How well do first-principles methods describe chalcopyrite LiGaTe2?

Highest zone-center phonon (calculated without LO-TO splitting): calculated: GGA-PBE 304.2 cm⁻¹; r²SCANh 311 cm⁻¹; PET-OMAD-S (machine-learned potential) 325.4 cm⁻¹; LDA 343.8 cm⁻¹; r²SCAN+rVV10 324 cm⁻¹; PET-OMat-S+D3(BJ) (machine-learned potential) 343.2 cm⁻¹; GGA-PBEsol 320.6 cm⁻¹; HSE06+D3 364 cm⁻¹ | measured: 340 cm⁻¹ (Raman and infrared spectra)
Lattice constant a: calculated: HSE 6.349 Å; GGA-PBE 6.405 Å; SCAN 6.351 Å; r²SCAN+D3 6.317 Å; optB88-vdW 6.368 Å; GGA-PBEsol 6.319 Å; LAK 6.477 Å; rVV10 6.383 Å; LDA 6.218 Å; vdW-DF3-opt2 6.335 Å; revPBE+D3 6.21 Å; B3LYP 6.44 Å; PBE0 6.354 Å; r²SCAN 6.376 Å | measured: 6.338 Å (chalcopyrite, 300 K, powder XRD)
Melting point: calculated: r²SCAN 912.3 K | measured: 940 K (conventional and high-speed thermal analysis with static tensimetry)